{"formula": "alpha-GeTe", "sg": "R3m", "xc": "DFT (PBE)", "volume [Å³/atom]": 27.8, "lab value": "GeTe (Fm-3m): volume 27.16 Å³/atom (diffraction)"}
{"formula": "ilmenite-type GeO3Zn", "sg": "R-3, #148", "case": "Cr_Ge, with 25% chromium", "xc": "PBEsol+U", "net spin magnetization integrated over the cell [Bohr magnetons]": 2, "highest spin magnetic moment among all atomic sites [Bohr magnetons]": 2.420}
{"formula": "ScAgBr4", "sg": "P2/m", "case": "sheet, 1 layer", "xc": "PBE+D3(BJ)", "ionisation energy [eV]": 5.95}
{"formula": "Ge2NiPd", "sg": "P2_1/m, #11", "xc": "BLYP", "remark": "doubtful: it includes the strain energy of another functional's geometry", "E_f [eV per atom]": -0.16}
{"formula": "Hf2PS2Cl", "sg": "Pm", "xc": "HSE06@PBE", "computed Eg^dir [eV]": 1.080}
{"formula": "MnNiP", "sg": "P-62m, #189", "case": "Se_P (next to 3 Mn and 6 Ni), with 16.7% selenium", "xc": "DFT (PBEsol)", "density of states within about 0.4 eV of the Fermi energy [states/eV per atom]": 0.689, "degree of spin polarisation around EF [%]": -40.52, "net spin magnetization integrated over the cell [Bohr magnetons]": 13.04, "highest spin magnetic moment among all atomic sites [Bohr magnetons]": 2.264}
{"formula": "SnGe4CSi14", "sg": "P1", "xc": "HSE06 hybrid DFT", "remark": "doubtful: it includes the strain energy of another functional's geometry", "E_mix (ref. Ge2CSi7 and SnGe2Si7, both P1) [meV per atom]": 3.437}
{"formula": "AlAs3In2", "sg": "Imm2, #44", "case": "(010)-oriented surface, 18.9 Å thick layer", "xc": "DFT (PBEsol)", "surface formation energy [J/m^2]": 0.57}
{"formula": "BCo2", "sg": "I4/mcm, #140", "case": "(101)-oriented surface, 6.4 Å thick layer", "xc": "DFT (PBEsol)", "net magnetic moment μ [μ_B/atom]": 0.70}
{"formula": "stishovite (O2Si)", "case": "(101)-oriented surface, 11.3 Å thick layer", "xc": "DFT (PBEsol)", "ionisation energy [eV]": 7.01, "lab value": "O2Si (amorphous): ionisation energy 9.4 eV"}
{"formula": "ordered Cs0.25Rb0.75H", "sg": "Pm-3m, #221", "xc": "PW91", "remark": "doubtful: it includes the strain energy of another functional's geometry", "E_mix (ref. RbH and CsH, both Fm-3m) [meV per atom]": 8.919}
{"formula": "beta-As2BaZn2", "case": "(101)-oriented surface, 11.7 Å thick layer", "xc": "DFT (PBEsol)", "average nearest-neighbour interatomic distance [angstrom]": 2.660, "distance between the top and bottom atomic planes of the slab [angstrom]": 10.66, "minimum atomic pair distance r_min [angstrom]": 2.407}